DFT results

| crystal | symmetry | case | experiment | functional | remark | result |
|---|---|---|---|---|---|---|
| monoclinic AlSBr | C2/m, monoclinic | - | - | r²SCAN+D3(BJ) | - | E_f -1.38 eV/atom |
| rhombohedral Sr2IrCu | R3m, rhombohedral | - | - | vdW-DF3-opt1 | - | electronic density of states near the Fermi level (within about 0.2 eV) 0.596 states/eV per atom; ⟨vF⟩ 2.454 10⁵ m/s |
| orthorhombic EuZn | Pnma, orthorhombic | - | - | HSE12s | - | computed band-gap energy 0.00 eV |
| hexagonal Mn3CdGe2 | P6/mmm, hexagonal | - | - | DFT-LDA | - | electronic density of states near the Fermi level (within about 0.2 eV) 0.947 states/eV per atom; spin polarization around the Fermi energy 6.74 %; G_Hill 73.25 GPa; Young's modulus (Voigt–Reuss–Hill average) 178.8 GPa; c11 174.5 GPa; c12 31.87 GPa |
| BaMgAgGa | R3m | +2.4% uniaxial strain along [0001] | - | LAK | - | electronic density of states near the Fermi level (within about 0.2 eV) 0.602 states/eV per atom; ⟨vF⟩ 3.882 10⁵ m/s |
| tetragonal Y3IrZn2 | P4/mmm, tetragonal | - | - | r²SCAN+rVV10 | - | electronic density of states near the Fermi level (within about 0.2 eV) 0.619 states/eV per atom |
| orthorhombic TaRh2 | Cmmm, orthorhombic | (100)-plane biaxial strain: +1.5% | - | PET-MAD-S 1.6 (machine-learned potential) | - | volume 15.1 Å³ per atom |
| MnN | I4/mmm | -2% biaxial strain in the (100) plane | - | DFT (r2SCAN) | - | net spin moment 0.00 μB/atom |
| trigonal ordered Hg0.25Cd0.75S0.875Se0.125 | P3m1, trigonal | - | - | DFT (r2SCAN) | - | unit-cell parameter a 4.201 angstrom; c-axis lattice parameter 27.33 angstrom; ρ_calc 5.483 g/cm3; mean nearest-neighbour (NN) spacing 2.561 angstrom |
| tetragonal TiNi2Al5 | I4/mmm, tetragonal | - | - | SG4 | - | c33 223.4 GPa; c44 104.1 GPa; VRH Poisson's ratio 0.221; polycrystalline P-wave velocity 7.447 km s⁻¹; transverse sound velocity vt of the polycrystalline aggregate 4.455 km s⁻¹; Debye temperature from elastic constants 614.2 K |
| orthorhombic Ge2N2O | Cmc21, orthorhombic | ε_[100] = -1.5%, uniaxial | Ge2N2O (Cmc21): a = 9.312, b = 5.755, c = 5.105 Å (time-of-flight neutron diffraction, on the paper's own axes) | hybrid DFT (HSE06) | - | unit-cell parameter a 9.211 angstrom; lattice constant b 5.810 angstrom; c-axis lattice parameter 5.136 angstrom; ρ_calc 4.574 g/cm3; mean nearest-neighbour (NN) spacing 1.775 angstrom; minimum first-shell coordination distance d_min of O 1.747 angstrom |
| monoclinic Mg2SnCdSe4 | C2/m, monoclinic | - | - | hybrid DFT (HSE06) | - | computed direct gap Eg,dir 2.143 eV |
| Co2Cu5Ni5 | C2/m | +0.75% biaxial strain in the (001) plane | - | DFT (r2SCAN) | - | unit-cell parameter a 10.69 angstrom; lattice constant b 3.476 angstrom; c-axis lattice parameter 7.966 angstrom; ρ_calc 9.162 g/cm3; mean nearest-neighbour (NN) spacing 2.467 angstrom; minimum first-shell coordination distance d_min of Cu 2.470 angstrom |
| trigonal NiIr2Si2 | P-3m1, trigonal | - | - | hybrid DFT (HSE06) | - | volume 13.3 Å³ per atom |
| trigonal SrBi2O6 | P-31m, trigonal | ε_[11-20] = +3%, uniaxial | - | mBJ | - | median energy of optical excitations 7.770 eV |
| tetragonal Nb5Fe4Au | P4/mmm, tetragonal | - | - | MACE-MPA-0 (machine-learned potential) | - | c44 29.09 GPa; VRH Poisson's ratio 0.408; polycrystalline P-wave velocity 4.780 km s⁻¹; transverse sound velocity vt of the polycrystalline aggregate 1.882 km s⁻¹; Debye temperature from elastic constants 256.4 K |
| orthorhombic Pt2FeCo | Imm2, orthorhombic | - | - | DFT-LDA | - | volume 12.9 Å³ per atom |
| orthorhombic MoReS2Te2 | Imm2, orthorhombic | (001)-plane biaxial strain: -0.8% | - | DFT (PBEsol) | - | volume 21.2 Å³ per atom |
| Sc2Cu6Ge | C2/m | -1.5% uniaxial strain along [100] | - | DFT (r2SCAN) | - | maximum first-shell bond length around scandium 3.394 angstrom; strain averaged over the two transverse directions 0.471 % |
| dhcp aluminum | P63/mmc, hexagonal | (0001)-plane biaxial strain: +0.75% | - | EAM (force field) | without LO-TO splitting | ω_max(Γ) 314 cm^-1 |
| orthorhombic AgCuNiSn | Pmmm, orthorhombic | lattice parameters set to AgCuPdSn values | - | DFT (r2SCAN) | - | net spin moment 0.00 μB/atom |
| NiAs-type barium oxide | P63/mmc, hexagonal | under biaxial strain of -3% in the (10-10) plane, other dimensions fixed | - | hybrid DFT (HSE06) | doubtful: two programs disagree under PBEsol | hole conductivity effective mass (directional harmonic mean) 0.866 mₑ |
| cubic In2WBr6 | Fm-3m, cubic | - | - | hybrid DFT (HSE06) | - | electronic density of states near the Fermi level (within about 0.2 eV) 1.013 states/eV per atom |
| body-centered cubic silver | - | pressure: 10 GPa | Ag (Fm-3m) at ambient pressure: band gap 0 eV (a metal, no gap) | SCC-DFTB (tight binding) | - | computed band-gap energy 0.00 eV |